WC predicts that SrCd [Pm-3m] has a mean density of states in a window of roughly ±0.2 eV centred on EF of 0.717 states/eV per atom and a mean Fermi velocity ⟨vF⟩ of 5.706 10⁵ m/s. revPBE predicts that orthorhombic GaAl₄P₃As₂ [Imm2, No. 44] (remark: doubtful) has a conduction-band effective mass of 0.35 m_e. PBE predicts that a cobalt dopant on a nickel site in cubic nickel disilicide (NiSi₂) [Fm-3m, No. 225] (1 of 8 replaced) has a unit-cell edge length a of 5.425 Å, a ⟨dNN⟩ (dopant site, 8-fold coordination) of 2.321 Å and a change in cell volume per atom of -1.084 %. PBEsol predicts that rhombohedral In₂GaAlO₆ [R-3, No. 148] has a unit-cell edge length a of 5.258 Å, a c-axis lattice parameter of 13.20 Å, a density of 6.659 g cm⁻³, an average nearest-neighbor distance of 1.959 Å and a min. internuclear distance of 1.918 Å. PBE gives trigonal In₂AlP₂As [P3m1, No. 156] a computed Eg of 0.49 eV. HSE06@PBE predicts that the (010) surface of orthorhombic cadmium diphosphide (CdP₂) [Pna2₁, No. 33] (11.0 Å slab) has a computed lowest direct bandgap of 1.513 eV. When bulk CdP2 (P43212) is measured, the band gap is 2.02 eV (single crystal, 293 K). LDA predicts that monoclinic Na₄ZrCO₆ (100) [C2, No. 5] (9.3 Å slab) has an EA of 1.75 eV. r²SCAN predicts that monoclinic HfNbAl₆ (010) [C2/m, No. 12] (7.8 Å slab) has a mean density of states in a window of roughly ±0.2 eV centred on EF of 0.526 states/eV per atom. PBE predicts that a neutral silicon-on-germanium antisite in tetragonal Zn₂SiGeAs₄ [I-4, No. 82] (40-atom host supercell, chemical potentials taken from the elemental phases) has a defect formation enthalpy ΔHf of -0.12 eV. HSE06@PBE predicts that trigonal GaAl₂P₂As (11-20) [P3m1, No. 156] (5.9 Å slab) has an ionization potential of 5.90 eV. PBEsol gives a neutral silicon vacancy in hexagonal Ge₃Si₃N₈ [P-6, No. 174] (42 atoms per supercell) an average outward breathing displacement of the defect's nearest neighbours of 0.084 Å and a largest displacement magnitude among host-lattice atoms of 0.215 Å. PBEsol gives orthorhombic CoFe [Cmmm, No. 65] a unit-cell edge length a of 2.777 Å, a unit cell dimension b of 3.980 Å, a c-axis lattice parameter of 3.938 Å, a density of 8.755 g cm⁻³, an average nearest-neighbor distance of 2.410 Å and a min. internuclear distance of 2.410 Å. Experiment gives CoFe (phase not stated) a density of 8.3 g/cm³ (Permendur, nominal 50% Co). SevenNet-l3i5 (machine-learned potential) predicts that tetragonal LaYSc₂O₆ [I-42m, No. 121] has a volume per atom of 13.0 Å3/atom. optB86b-vdW gives a nanosheet of CdI2-type hafnium disulfide (1-layer slab) an EA of 5.21 eV. PBEsol predicts that tetragonal ThCo₂Sn₂ (100) [P4/nmm, No. 129] (6.6 Å slab) has a surface energy σ of 1.47 J/m2. PBE+D3(BJ) gives a nanosheet of 2H-tin disulfide (layer count 4) an average nearest-neighbor distance of 2.583 Å, a vertical distance between the top and bottom atoms of 20.43 Å and a mean interlayer d-spacing of 5.822 Å.